We ran optB88-vdW on substitutional Zn on the Ag site (Zn_Ag) in trigonal CaAg₂S₂ (space group P-3m1) (substitution level 1/18) and found that its calculated max. energy gap near EF is 0.963 eV and its calculated gap between the highest occupied and lowest unoccupied levels is 0.000 eV.

When substitutional Al on the Mo site (Al_Mo) in a sheet of MoTe₂ (doped with 6.25% aluminum) is calculated with DFT (r2SCAN), the calculated max. energy gap near EF is 0.478 eV and the calculated gap between the highest occupied and lowest unoccupied levels is 0.478 eV.

When undoped La3NbO7 (phase not stated) is measured, the band gap is 3.9 eV (powder). We ran hybrid DFT (HSE06) on substitutional Ca on the La site (Ca_La) (4-fold site) in orthorhombic La₃NbO₇ (space group Cmcm) (doped with 16.7% calcium) (remark: doubtful: the run may have ended in a false, metastable or unconverged electronic or spin state) and found that its calculated max. energy gap near EF is 3.945 eV, its calculated gap between the highest occupied and lowest unoccupied levels is 0.000 eV and its largest single-site spin moment (m_max) is 0.140 μB.

Experiment gives undoped LaSF (P4/nmm) a band gap of 2.71 eV (powder, diffuse reflectance). When substitutional Br on the F site (Br_F) in orthorhombic LaSF (space group Pnma) (substitution level 1/8) is calculated with AM05, the calculated max. energy gap near EF is 2.761 eV and the calculated gap between the highest occupied and lowest unoccupied levels is 2.761 eV.

Measurements on CuInSe2 (I-42d) find a band gap of 1.04 eV (chalcopyrite, single crystal, 300 K, spectroscopic ellipsometry). We ran hybrid DFT (HSE06) on chalcopyrite CuInSe₂ and found that its calculated max. energy gap near EF is 0.763 eV and its calculated gap between the highest occupied and lowest unoccupied levels is 0.763 eV.

When trigonal In₇NiSe₈ (space group P3m1) (dopants on nearby sites) is calculated with r2SCAN+rVV10, the calculated max. energy gap near EF is 0.334 eV and the calculated gap between the highest occupied and lowest unoccupied levels is 0.000 eV.

We ran hybrid DFT (HSE06) on a neutral N vacancy (4-fold site) in BaTiN2 (space group P4/nmm) (32-atom cell) and found that its calculated max. energy gap near EF is 0.438 eV and its calculated gap between the highest occupied and lowest unoccupied levels is 0.000 eV.

We ran DSH on triclinic MgBi₄O₈ (space group P-1) and found that its calculated max. energy gap near EF is 2.200 eV and its calculated gap between the highest occupied and lowest unoccupied levels is 2.200 eV.

When Ti substituting for Si in ilmenite-type ZnSiO3 (space group R-3) (1 in 8) is calculated with DFT (r2SCAN), the calculated max. energy gap near EF is 3.789 eV and the calculated gap between the highest occupied and lowest unoccupied levels is 3.789 eV.

We ran DFT-PBEsol on a neutral Cd antisite on the Zr site (Cd_Zr) in cubic CdZrF₆ (space group Fm-3m) (cell size N_atoms = 32) and found that its calculated max. energy gap near EF is 4.733 eV and its calculated gap between the highest occupied and lowest unoccupied levels is 0.000 eV.

When substitutional Li on the Cd site (Li_Cd) in cubic FrCdCl₃ (space group Pm-3m) (substitution level 1/8) is calculated with hybrid DFT (HSE06), the calculated max. energy gap near EF is 3.433 eV, the calculated gap between the highest occupied and lowest unoccupied levels is 0.000 eV and the largest single-site spin moment (m_max) is 0.049 μB.

We ran DFT (r2SCAN) on substitutional Na on the Ca site (Na_Ca) (site 1 of 3) in monoclinic SrCa₅O₆ (space group C2/m) (substitution level 1/15) (remark: doubtful: the moment doesn't fit the electron count, so bands are partly filled on this k-mesh) and found that its calculated max. energy gap near EF is 4.266 eV and its calculated gap between the highest occupied and lowest unoccupied levels is 0.000 eV.